Computed values

* AgAsCa [P6_3/mmc]: r²SCAN cell volume per atom 22.4 Å3/atom; vs expt.: AgAsCa (P-62m): volume = 21.32 Å³/atom (diffraction)
* PSb [R3m]: GGA-PBEsol cell volume per atom 22.4 Å3/atom
* Mo2P4TaW [Amm2], (001) in-plane biaxial strain of +2%: r²SCAN cell volume per atom 15.1 Å3/atom
* Ni6GeSi [P4/mmm]: PET-OMat-S (machine-learned potential) cell volume per atom 11.0 Å3/atom